DFT results

Ta2V4FeIr (Pm) | hybrid DFT (HSE06) | calculated band gap 0.00 eV
Nb3SBr7 (P3m1), sheet, 3 layers | HSE06+D3(BJ) (remark: doubtful: the run may have ended in a false, metastable or unconverged electronic or spin state) | calculated band gap 0.20 eV
AgSnBi (I4mm, #107), (100)-oriented surface, 5.0 Å film | HISS | calculated band gap 0.00 eV
Sc₃NiZn₂ (Cmmm, #65) | HISS | calculated band gap 0.00 eV
CaBi₂O₆ (P-31m, #162), (11-20)-oriented surface, 11.1 Å film | SCAN+rVV10 | calculated band gap 1.24 eV
Ba2SrCaSe4 (P2/m) | GLLB-SC | calculated band gap 3.96 eV
ErNi3Si2 (P6/mmm) | hybrid DFT (HSE06) | calculated band gap 0.00 eV
HfWO₄ (C2/m, #12) | DFT-PBEsol | calculated band gap 0.00 eV
ZrPtGe (Pnma, #62), (001)-oriented surface, 11.5 Å film | DFT-PBEsol | calculated band gap 0.00 eV
GdB₂ (gadolinium diboride), (11-20) thin film, about 8 Å thick, with Hf for the outermost Gd | HISS | calculated band gap 0.00 eV
CaGeO₃ (calcium metagermanate) (I4/mcm, #140) | B3PW91 | calculated band gap 3.76 eV
Ta5W3 (P4/mmm), (110) surface, 11.4 Å film | hybrid DFT (HSE06) | calculated band gap 0.00 eV
InGaAl3Sb5 (Cm), (010) surface, 8.8 Å film | DFT (LDA) | calculated band gap 0.82 eV
CuAuSn (F-43m, #216), (110)-oriented surface, 10.7 Å film | hybrid DFT (HSE06) | calculated band gap 0.00 eV
TaPd (P4/nmm, #129), (100)-oriented surface, 8.2 Å film | hybrid DFT (HSE06) | calculated band gap 0.00 eV
CdHgS2 (I-42d), (110) surface, 4.1 Å film | hybrid DFT (HSE06) | calculated band gap 2.50 eV
Ta₃Te₄ (P6₃/m, #176), (0001)-oriented surface, 5.3 Å film | DFT-PBEsol | calculated band gap 0.00 eV
ZrNbSn (I4/mmm), (001) surface, 15.4 Å film | DFT-PBEsol | calculated band gap 0.00 eV
InGaNAs (Pmc2₁, #26), (110)-oriented surface, 13.2 Å film | DFT (LDA) | calculated band gap 0.37 eV
KMnVF₆ (P312, #149), (11-20)-oriented surface, 10.9 Å film | HISS | calculated band gap 4.57 eV
RuPt₈ (I4/mmm, #139), (110)-oriented surface, 11.7 Å film | hybrid DFT (HSE06) | calculated band gap 0.00 eV
HfRhCuZn (F222, #22) | DFT (r2SCAN) | calculated band gap 0.00 eV
TiSe₂ (titanium(IV) selenide) (R-3m, #166), 2D sheet, 1 layer | optB88-vdW | calculated band gap 0.00 eV; vs measured: TiSe2 (single layer, (1x1) normal phase, P-3m1): band gap 0.1 eV (monolayer, film, 300 K, ARPES)
Sr₂Sc₂O₅ (C2/m, #12) | HISS | calculated band gap 6.04 eV